Calculated properties

formula, space group, case, lab value, method, remark, result
HgZn4STe4, R3m, -, -, r2SCAN+rVV10, -, calculated smallest direct gap 0.223 eV
Rb2SrSnTe4, I-42m, "(100) surface, 13.0 Å film", -, EV93, -, calculated smallest direct gap 1.604 eV
(11-20) Ga2Al3As2Sb3 surface, R3m, 6.3 Å thick film, -, DFT-HSE06, -, calculated smallest direct gap 0.744 eV
(100) La2TaN3O surface, Immm, 9.9 Å thick film, -, DFT-HSE06, -, calculated smallest direct gap 1.754 eV
Na2AgPO4, I-42m, "(100) surface, 12.1 Å film", -, DFT-r2SCAN, -, calculated smallest direct gap 0.996 eV
YTeBr, Pmmn, -, -, HSE06+D3, -, calculated smallest direct gap 2.189 eV
bismuth pyrotitanate (Bi2Ti2O7), C2/m, -, Bi2Ti2O7 (Fd-3m): band gap 2.9 eV (powder), DFT-HSE06, -, calculated smallest direct gap 3.789 eV
In3Al2Sb5, R3m, "(11-20) surface, 6.8 Å film", -, DFT-PBEsol, doubtful: the gap is so narrow that the bands may be crossed or inverted, calculated smallest direct gap 0.367 eV
(11-20) SrMgZn2Ge2 surface, P-3m1, 8.6 Å thick film, -, DFT-HSE06, -, calculated smallest direct gap 0.503 eV
InAl3Sb4, R3m, -, -, DFT-r2SCAN, -, calculated smallest direct gap 1.187 eV
strontium tellurate (SrTeO4), P2/c, -, -, DFT-PBEsol, -, calculated smallest direct gap 1.878 eV
HfSSe, C2/c, -, -, HSE06+D3, -, calculated smallest direct gap 1.578 eV; hole mass (harmonic mean over directions) 0.324 m_e
(101) alpha-copper(I) tetrabromoaluminate surface, P-42c, 5.0 Å thick film, "bulk CuAlBr4 (P-42c): optical gap 4.39 eV (powder, diffuse reflectance onset)", DFT-HSE06, -, calculated smallest direct gap 4.510 eV
Pb4GeTe5, I4, -, -, N12, -, calculated smallest direct gap 0.924 eV
cubic CaZrF6, Fm-3m, "(001) surface, 4.3 Å film", -, HISS, -, calculated smallest direct gap 9.181 eV
(100) Sr2HgAsSb surface, Cmc2_1, 9.2 Å thick film, -, sX-LDA, -, calculated smallest direct gap 1.304 eV